- TiAu2 [I4/mmm], (001) surface, 12.7 Å film: DFT (r2SCAN) theoretical band gap 0.00 eV
- TiMoN [I41md]: r2SCAN+rVV10 theoretical band gap 0.00 eV
- CoPtAl2 [Pmc21], (010) surface, 10.3 Å film: DFT (PBE) theoretical band gap 0.00 eV
- zinc telluride (ZnTe), (110) slab, 10.7 Å film: DFT (PBE) theoretical band gap 1.84 eV [measured: bulk ZnTe (cubic, F-43m): band gap = 2.25 eV (300 K)]
- GeSi₂N₄(010) slab [P2₁/m, no. 11], 5.9 Å film: DFT (PBEsol) theoretical band gap 1.60 eV
- magnesium tungsten oxide (MgWO₄) [I4₁/amd, no. 141], (110) slab, 9.5 Å film: PBE0@PBE theoretical band gap 6.36 eV [measured: MgWO4 (P2/c): optical gap = 4.17 eV (at an unstated temperature, by ultraviolet–visible spectroscopy, on a sample made by solid-state reaction)]
- tellurium-I: HSE06+D3(BJ) theoretical band gap 0.61 eV [measured: band gap = 0.32 eV (298 K)]
- CdPbSSe(11-20) slab [R3m, no. 160], 6.0 Å film: DFT (PBE) theoretical band gap 1.46 eV
- Ta3ZrNb2Sn2 [Pmm2]: DFT (PBE) theoretical band gap 0.00 eV
- alpha-quartz silicon dioxide [P3₁21, no. 152]: HSEsol theoretical band gap 7.49 eV [measured: band gap = 9.0 eV (quartz, approximate)]
- AlB₂N₃ [I-4m2, no. 119]: GLLB-SC theoretical band gap 5.46 eV
- thenardite (sodium sulphate) [Fddd, no. 70]: DFT (PBE) theoretical band gap 5.24 eV